Compound, Symmetry, Case, Theory, Remark, Result, experimental value
CaF2-type CoSi₂, -, -, vdW-DF2, -, volume 13.8 Å³/atom, volume 12.87 Å³/atom (diffraction)
Al3PAs2, Imm2, -, DFT-PBE, without LO-TO splitting, highest zone-center phonon frequency 408 cm-1, -
beta-Mg3As2, P-3m1, -, DFT-PBEsol, -, volume 21.0 Å³/atom, Mg3As2 (Pn-3m): volume 22.70 Å³/atom (diffraction)
GaAl6P7, R3m, +1% uniaxial strain along [1-100], DFT-PBEsol, -, "energy relative to the unstrained cell 0.779 meV/atom; uniaxial stress, positive in tension 1.252 GPa", -
intermetallic LuNi₅, "P6/mmm, #191", -, MACE-MPA-0 (machine-learned potential), -, volume 13.3 Å³/atom, volume 13.39 Å³/atom (diffraction)
ordered Ga₀.₇₅Al₀.₂₅N, "Amm2, #38", +1% uniaxial strain along [010], HSE06@PBE, -, calculated smallest direct gap 3.486 eV, "Ga0.75Al0.25N (alloy, P63mc): band gap 3.95 eV (film, 106 nm, 300 K, spectroscopic ellipsometry)"
wurtzite InSb, -, -, PET-OMat-S (machine-learned potential), -, volume 36.5 Å³/atom, InSb (F-43m): volume 33.85 Å³/atom (diffraction)
TiTaNb2N4, P3m1, -, PET-MAD-S 1.6 (machine-learned potential), -, formation energy -1.49 eV/atom, -